First-principles data

We ran r2SCAN on HfZrIrGa3 (R3m) and found that its density of states within about 0.4 eV of the Fermi level is 0.559 states/eV per atom and its energy of mixing from Hf2IrGa3 and Zr2IrGa3 in the R-3m structure is 1.236 meV/atom. We ran HSE06 on Mn-site Mo in TiW<sub>2</sub>Mn (F-43m) (on 1 of 8 sublattice sites) (remark: doubtful: it includes the strain energy of another functional's geometry) and found that its substitution energy is -1.8 eV. We ran vdW-DF2 on beta-indium monoselenide (P6<sub>3</sub>/mmc) and found that its calculated widest gap near the Fermi level is 0.377 eV and its calculated gap between filled and empty levels is 0.377 eV. In experiments on it, the band gap is 1.28 eV. We ran HSE06 on VW<sub>2</sub>Si<sub>6</sub> (I4/mmm) and found that its density of states within about 0.2 eV of the Fermi level is 0.204 states/eV per atom. We ran r2SCAN on Mg-site Ca in ordered Mg<sub>0.5</sub>Zn<sub>1.5</sub>Ga (Immm) (on 1 of 6 sublattice sites) and found that its substitution energy is -1.1 eV. We ran r2SCAN+rVV10 on the (010) surface of CeCoC2 (Cc) (10.4 Å film) and found that its work function is 3.1 eV. We ran r2SCAN+SOC on a (110) slab of Nb<sub>4</sub>RhPt<sub>3</sub> (P4/mmm) (3.9 Å thick film) (remark: doubtful: it includes the strain energy of another functional's geometry) and found that its surface energy is 2.4 J/m2. We ran PET-OMat-S (machine-learned potential) on La<sub>3</sub>IrSn<sub>3</sub>Ge<sub>2</sub> (P-62m) and found that its lowest optical phonon at the zone centre (negative if imaginary) is 39.44 cm⁻¹. When a (110) slab of TaPd (P4/mmm) (9.8 Å thick film) is calculated with LDA, the calculated band gap is 0.0 eV. We ran r2SCAN+SOC on a neutral missing Nb atom (site 2 of 7) in Nb<sub>13</sub>W<sub>3</sub> (Amm2) (32-atom host supercell, Nb-rich regime) (remark: doubtful: it includes the strain energy of another functional's geometry) and found that its formation energy is 3.0 eV. We ran LDA on a neutral missing Pd atom in potassium tetrafluoropalladate(II) (P4/mmm) (28 atoms per supercell, pure elements as reference) (remark: doubtful: it includes the strain energy of another functional's geometry) and found that its formation energy is 4.0 eV. We ran evGW0@r2SCAN on indium(III) sulfide (R-3c) and found that its calculated widest gap near the Fermi level is 1.458 eV and its calculated gap between filled and empty levels is 1.458 eV. In the lab, In2S3 (β, I41/amd) shows a band gap of 2.1 eV (indirect). We ran r2SCAN on neutral H at an interstitial site in ordered Zr<sub>0.5</sub>Ti<sub>0.5</sub>TaSi<sub>4</sub> (Amm2) (36 atoms per supercell, pure elements as reference) and found that its formation energy is 1.3 eV. When a two-dimensional (2D) nanosheet of ScClI<sub>2</sub> (C2/m) (2-layer stack) is calculated with HSE06+D3, the calculated band gap is 3.4 eV. We ran MACE-MPA-0 (machine-learned potential) on a neutral missing Co atom in Fe<sub>2</sub>CoPt<sub>5</sub>Ni<sub>2</sub> (P2/m) (40 atoms per supercell, pure elements as reference) and found that its formation energy is 0.9 eV. We ran PBEsol on TiMo2Ga2 (P4/mbm) and found that its volume is 15 Å³/atom. We ran N12 on a neutral N interstitial in AlB<sub>3</sub>N<sub>4</sub> (P-43m) (32 atoms per supercell, pure elements as reference) and found that its formation energy is 5.6 eV. When a neutral O vacancy (site 7 of 8) in Cd3In2GeO8 (Cm) (28-atom cell) is calculated with HSE12, the calculated widest gap near the Fermi level is 1.886 eV and the calculated gap between filled and empty levels is 1.886 eV. We ran EV93 on a sheet of LaHBr2 (P63/mmc) (1 layer) and found that its electron affinity is 3.0 eV. When Cs<sub>2</sub>TcBr<sub>6</sub> (Fm-3m) is calculated with TM (remark: doubtful: it includes the strain energy of another functional's geometry), the formation energy is -1.2 eV/atom. When Pt<sub>4</sub>NaNi<sub>11</sub> (Amm2) (short dopant–dopant distance) is calculated with r2SCAN+rVV10, the density of states within about 0.4 eV of the Fermi level is 1.012 states/eV per atom, the spin polarisation near the Fermi level is -68.96 %, the net spin moment of the cell is 20.7 μB, the largest spin moment on one atom is 0.968 μB and the interaction energy of the pair (negative for attraction) is -0.340 eV. When a (100) slab of ordered InAs<sub>0.2</sub>Sb<sub>0.8</sub> (I-4) (15.2 Å thick film) is calculated with WC, the electron affinity is 3.6 eV. We ran r2SCAN on a (010) slab of TiCoNi<sub>2</sub>Al<sub>2</sub> (Cmmm) (6.2 Å thick film) and found that its calculated band gap is 0.0 eV. We ran r2SCAN+SOC on ordered W<sub>0.25</sub>Mo<sub>0.75</sub> (P2/m) and found that its density of states within about 0.4 eV of the Fermi level is 0.564 states/eV per atom.